Computed values

According to r2SCAN + spin-orbit coupling, Rb2(O2)F6 in P1, triclinic has a r2SCAN band gap with spin-orbit coupling of 1.87 eV.
According to r2SCAN + spin-orbit coupling, platinum(IV) sulfide in R-3m, rhombohedral has a r2SCAN band gap with spin-orbit coupling of 1.20 eV. In experiments on PtS2 (P-3m1), the band gap is 0.7 eV (powder, quoted from Hulliger).
According to r2SCAN + spin-orbit coupling, C9H14Br4 in P-1, triclinic has a r2SCAN band gap with spin-orbit coupling of 3.68 eV.
At the r2SCAN + spin-orbit coupling level, C6H6N2O2 in P21/c shows a r2SCAN band gap with spin-orbit coupling of 1.40 eV.
According to r2SCAN + spin-orbit coupling, Ca3SbP in Pnma, orthorhombic has a r2SCAN band gap with spin-orbit coupling of 1.44 eV.
According to r2SCAN + spin-orbit coupling, K2TeI4Cl2 in C2/m, monoclinic has a r2SCAN band gap with spin-orbit coupling of 1.58 eV.
According to r2SCAN + spin-orbit coupling, Cs2SrThO4 in P2/m, monoclinic has a r2SCAN band gap with spin-orbit coupling of 2.66 eV.
According to r2SCAN + spin-orbit coupling, LaBi3O4Cl4 in Amm2, orthorhombic has a r2SCAN band gap with spin-orbit coupling of 2.66 eV.
According to r2SCAN + spin-orbit coupling, Ra3Cu2H8 in R-3m, rhombohedral has a r2SCAN band gap with spin-orbit coupling of 2.13 eV.
At the r2SCAN + spin-orbit coupling level, C7H4OBr2 in P21/m, monoclinic shows a r2SCAN band gap with spin-orbit coupling of 1.91 eV.
According to r2SCAN + spin-orbit coupling, K2NaAs in P63/mmc, hexagonal has a r2SCAN band gap with spin-orbit coupling of 0.60 eV.
At the r2SCAN + spin-orbit coupling level, Rb3Li2PdF9 in P-3m1, trigonal shows a r2SCAN band gap with spin-orbit coupling of 2.31 eV.
At the r2SCAN + spin-orbit coupling level, NaMgAl(SO4)3 in R3c, rhombohedral shows a r2SCAN band gap with spin-orbit coupling of 6.27 eV.
At the r2SCAN + spin-orbit coupling level, RbYCuCl5 in C2/c, monoclinic shows a r2SCAN band gap with spin-orbit coupling of 2.41 eV.
At the r2SCAN + spin-orbit coupling level, La3BiSn4O14 in R-3m shows a r2SCAN band gap with spin-orbit coupling of 3.77 eV.
At the r2SCAN + spin-orbit coupling level, Y3BiSe6 in P21/m shows a r2SCAN band gap with spin-orbit coupling of 1.19 eV.